Simulation summary

Task: estimate the r²SCAN result for rhombohedral Sc₄BN₅ (space group R3̄m, #166).
Answer: E_form -1.80 eV per atom

Q: What does r2SCAN+rVV10 give for orthorhombic TaIr (space group Cmcm, #63)?
A: The net magnetization is 0.00 μB/atom.

Q: What does r²SCAN give for tetragonal Al₂AsP (space group I4̄2d, #122)?
A: The V/N is 21.7 Å3/atom.

Task: estimate the r²SCAN result for the (210) surface of Mn3Co (space group P42/mnm).
Answer: surface formation energy 1.87 J/m^2

Q: What does r²SCAN give for trigonal Ni₂CuC₂ (space group P3̄m1, #164) (remark: the magnetic order is undecided)?
A: The maximum local moment m_max is 0.83 Bohr magnetons, the volume magnetization μ0M is 0.30 T, the magnitude of the spin polarisation P at the Fermi energy is 66 % and the ferromagnetic stabilization energy relative to the lowest competing magnetic order is 0.0 meV per magnetic atom.

Task: estimate the r²SCAN result for trigonal Li₂CoNi₆Ga₃ (space group P3̄m1, #164).
Answer: net magnetization 0.30 μB/atom

Task: estimate the r2SCAN+rVV10 result for half-Heusler HfOsTe.
Answer: E_form -0.46 eV per atom

Task: estimate the r²SCAN result for orthorhombic Ag₃VO₄ (space group Pmn2₁, #31).
Answer: density 6.20 g/cc and signed distance to the hull of all other phases (positive above) 22 meV per atom

Q: What does r2SCAN+D4 give for rhombohedral SbAs (space group R3̄m, #166)?
A: The density is 5.80 g/cc, the signed distance to the hull of all other phases (positive above) is 23 meV per atom and the electronic DOS g(EF) is 0.13 per eV per atom.
In experiments on SbAs (allemontite, R-3m), the density is 6 g/cm³.

Task: estimate the HSE result for Y3InN4 (space group Cmmm).
Answer: theoretical lowest direct bandgap 1.90 eV

Task: estimate the r²SCAN result for HfZr2C (space group R-3m).
Answer: theoretical band gap 0.00 eV

Q: What does r²SCAN give for rhombohedral MgGa₂GeN₄ (space group R3m, #160)?
A: The density is 5.19 g/cc, the signed distance to the hull of all other phases (positive above) is 155 meV per atom and the cohesive energy is 4.34 eV per atom.

Q: What does r2SCAN+rVV10 give for In2GeSe5 (space group P-1)?
A: The theoretical band gap is 0.61 eV.

Q: What does r2SCAN+U+rVV10 give for tetragonal LiV₂OF₇ (space group P4̄c2, #116)?
A: The maximum local moment m_max is 0.81 Bohr magnetons, the volume magnetization μ0M is 0.00 T and the ferromagnetic stabilization energy relative to the lowest competing magnetic order is -10 meV per magnetic atom.

Task: estimate the r²SCAN result for L21 Co₂VAl.
Answer: E_form -0.44 eV per atom

Q: What does r²SCAN give for orthorhombic CsHgS (space group Cmmm, #65)?
A: The density is 4.56 g/cc, the signed distance to the hull of all other phases (positive above) is 84 meV per atom and the cohesive energy is 2.15 eV per atom.

Task: estimate the r2SCAN+rVV10 result for orthorhombic HfSn₂O₆ (space group Pnnm, #58).
Answer: V/N 12.2 Å3/atom

Q: What does spin-polarised G0W0 from HSE06 (with PBEsol+U's spin-orbit coupling added) give for FeMo3O6 (space group Pc) (start: HSE06)?
A: The G0W0(HSE06) quasiparticle gap including SOC is 1.56 eV, the conduction band edge spin splitting (HSE06+G0W0 with SOC) is 1.08 eV and the separation between the CBM and the lowest empty d state in spin-orbit-corrected one-shot GW starting from HSE06 is 0.00 eV.

Q: What does r²SCAN give for trigonal ZrB₃ (space group P3̄1m, #162)?
A: The E_form is -0.70 eV per atom.

Q: What does r2SCAN+rVV10 give for monoclinic Y₂TaPdS₆ (space group P2₁/c, #14)?
A: The net magnetization is 0.00 μB/atom.

Task: estimate the r2SCAN+rVV10 result for tetragonal Cu₃VS₃ (space group P4₂/mnm, #136).
Answer: density 4.83 g/cc, signed distance to the hull of all other phases (positive above) 159 meV per atom, cohesive energy 4.30 eV per atom and electronic DOS g(EF) 0.15 per eV per atom

Task: estimate the r2SCAN+rVV10 result for monoclinic YPtTiTe₅ (space group C2/m, #12).
Answer: E_form -0.90 eV per atom

Task: estimate the BEEF-vdW result for orthorhombic YRhZnSi (space group Cmcm, #63) (compare: mixture).
Answer: BEEF-vdW formation energy -0.817 eV per atom, standard deviation σ_BEEF of the formation energy E_f 0.075 eV per atom, uncertainty in the energy above the competing-phase mixture 7 meV per atom and ensemble fraction with E < E(competing-phase mixture) 0.00 %

Task: estimate the r²SCAN result for orthorhombic MnSe₂ (space group Pnnm, #58).
Answer: V/N 22.3 Å3/atom
When MnSe2 (Pa-3) is measured, the volume is 22.02 Å³/atom (diffraction).